DFT results

RuW2 in #164 | r2SCAN | cell volume per atom 15.3 A^3/atom
CuHf in Pm-3m | revPBE | cell volume per atom 17.5 A^3/atom
tin dioxide (SnO2) in #180, under 6 GPa pressure | PBE | cell volume per atom 19.5 A^3/atom [observed: SnO2 (P42/mnm) at ambient pressure: volume = 11.91 Å³/atom (diffraction)]
t-hafnia, -1% equibiaxial strain in (001) | PBE | cell volume per atom 11.0 A^3/atom [observed: unstrained HfO2 (P21/c): volume = 11.53 Å³/atom (diffraction)]
ordered WSe0.5Te1.5 in #164, under 1 GPa pressure | r²SCAN+D3(BJ) | cell volume per atom 23.6 A^3/atom
AsLaRh in #109, uniaxially strained by -1.5% along [110] | PET-OMat-S (machine-learned potential) | cell volume per atom 22.2 A^3/atom [observed: unstrained AsLaRh (I41md): volume = 21.84 Å³/atom (diffraction)]
CaFeOS in #36 | CHGNet 0.3.0 (machine-learned potential) (remark: doubtful: it relaxed to a cell whose proportions differ from the given one's by over 8%) | cell volume per atom 18.2 A^3/atom [observed: CaFeOS (P63mc): volume = 17.29 Å³/atom (293 K, diffraction)]
AlGa2InS6 in #8 | PBE | cell volume per atom 22.4 A^3/atom
ordered InP0.5As0.5 in #115, +2.25% equibiaxial strain in (001) | PET-OMat-S (machine-learned potential) | cell volume per atom 28.6 A^3/atom
GeSc2Te4 in I-4m2 | MACE-MPA-0 (machine-learned potential) | cell volume per atom 29.6 A^3/atom
CuInNa2P2 in #115 | PW91 | cell volume per atom 20.3 A^3/atom
wurtzite cadmium telluride in #186 | BLYP | cell volume per atom 38.4 A^3/atom [observed: CdTe (F-43m): volume = 34.01 Å³/atom (diffraction)]
iron palladium (FePd) in #194 | PBE | cell volume per atom 14.0 A^3/atom
CsO6W2 in #227, +3% equibiaxial strain in (001) | MACE-MPA-0 (machine-learned potential) | cell volume per atom 16.9 A^3/atom
Sn2V in #181 | MACE-MPA-0 (machine-learned potential) | cell volume per atom 19.9 A^3/atom [observed: Sn2V (Fddd): volume = 20.24 Å³/atom (diffraction)]
BaTiO3 in Amm2, -3% biaxial strain in the (001) plane | optB88-vdW | cell volume per atom 12.7 A^3/atom [observed: unstrained BaTiO3 (Amm2): volume = 12.87 Å³/atom (diffraction)]
C3Ge2Si5 in #44, uniaxially strained by +2% along [001] | PET-MAD-S 1.6 (machine-learned potential) | cell volume per atom 13.7 A^3/atom
Mg3NiC4 in Immm | PBE | cell volume per atom 11.1 A^3/atom
Ge2Ni3PdSi2 in #6, +1% equibiaxial strain in (001) | PBE | cell volume per atom 13.8 A^3/atom
NbO8V2W in #44 | PBEsol | cell volume per atom 10.7 A^3/atom
TiSO5 in Pnma, at 4.5 GPa | MACE-MPA-0+D3(BJ) (machine-learned potential) | cell volume per atom 13.3 A^3/atom [observed: TiSO5 (Pnma) at ambient pressure: volume = 12.95 Å³/atom (298 K, diffraction)]
GeSiW in #107, -3% equibiaxial strain in (001) | PET-MAD-S 1.6 (machine-learned potential) | cell volume per atom 13.5 A^3/atom
IrMn2Pd in #12 | PBEsol | cell volume per atom 13.4 A^3/atom
Ba2AsTaO6 in Fm-3m | MACE-MPA-0 (machine-learned potential) | cell volume per atom 14.7 A^3/atom
Bi2CdS4 in #122 | PET-OMAD-S (machine-learned potential) | cell volume per atom 25.7 A^3/atom
CaMn4Nd3O12 in #6 | PBE+U | cell volume per atom 11.9 A^3/atom
Sc3GaN4 in R-3m | CHGNet 0.3.0 (machine-learned potential) | cell volume per atom 11.1 A^3/atom
manganese antimonide (MnSb) in #194, initial structure: wurtzite | PBEsol | cell volume per atom 24.7 A^3/atom [observed: volume = 21.42 Å³/atom (diffraction)]
SC16 aluminum arsenide | AM05 | cell volume per atom 21.3 A^3/atom [observed: AlAs (F-43m): volume = 22.67 Å³/atom (diffraction)]
Co3Fe2Ni3 in #115 | PBE | cell volume per atom 11.1 A^3/atom
NbO8TaY2 in #5, uniaxially strained by -1.5% along [001] | PBEsol | cell volume per atom 12.0 A^3/atom
AlAuLiPb in #216 | PBEsol | cell volume per atom 19.9 A^3/atom